Simulation summary

## YLaLi6P4 (P2/m)
PBE results
mean atomic volume: 16.9 Å^3/atom

## cubic ScN
MS2 results
mean atomic volume: 11.4 Å^3/atom
expt.: volume = 11.46 Å³/atom (diffraction)

## Al2Nb3Hf3C4 (P-3m1)
PBE results
mean atomic volume: 14.4 Å^3/atom

## MoRu9 (P-6m2), -1.5% biaxial strain in the (0001) plane
GFN1-xTB (tight binding) results
mean atomic volume: 14.2 Å^3/atom

## SnSrO3 (Imma), biaxially strained by -1.5% in the (001) plane
PET-OMat-S (machine-learned potential) results
mean atomic volume: 13.5 Å^3/atom
expt.: unstrained SnSrO3 (Pnma): volume = 13.07 Å³/atom (diffraction)

## TeMoN3F3 (Cm)
rev-vdW-DF2 results
mean atomic volume: 22.1 Å^3/atom

## Sn2GeSeTe2 (P-3m1), biaxially strained by -1.5% in the (10-10) plane
PET-MAD-S 1.6 (machine-learned potential) results
mean atomic volume: 28.3 Å^3/atom

## CoPtSi4 (R-3m)
PBEsol results
mean atomic volume: 14.1 Å^3/atom

## cubic perovskite CsCdBr3 (Pm-3m)
PBE results
mean atomic volume: 35.5 Å^3/atom
expt.: volume = 30.28 Å³/atom (diffraction)

## SnGe2O6 (P1), P1 ordering, 67% unlike pairs
rigid-ion Morse (force field) results
mean atomic volume: 18.2 Å^3/atom

## V3HfSi4 (Pmm2), biaxially strained by -1% in the (100) plane
PBE results
mean atomic volume: 14.4 Å^3/atom

## ordered Si0.5Ge0.5 (P63/mmc)
PBE results
mean atomic volume: 18.3 Å^3/atom

## ScZnInC2 (P-4m2)
PBEsol results
mean atomic volume: 15.2 Å^3/atom

## WTiO5 (Pmn21), biaxially strained by -2.4% in the (001) plane
PBE results
mean atomic volume: 13.2 Å^3/atom

## MnTe (Fm-3m)
SevenNet-l3i5 (machine-learned potential) results
remark: not the ground state
mean atomic volume: 23.8 Å^3/atom
expt.: MnTe (P63/mmc): volume = 24.89 Å³/atom (diffraction)

## MoTiSi2 (Pmm2)
r²SCAN results
mean atomic volume: 14.5 Å^3/atom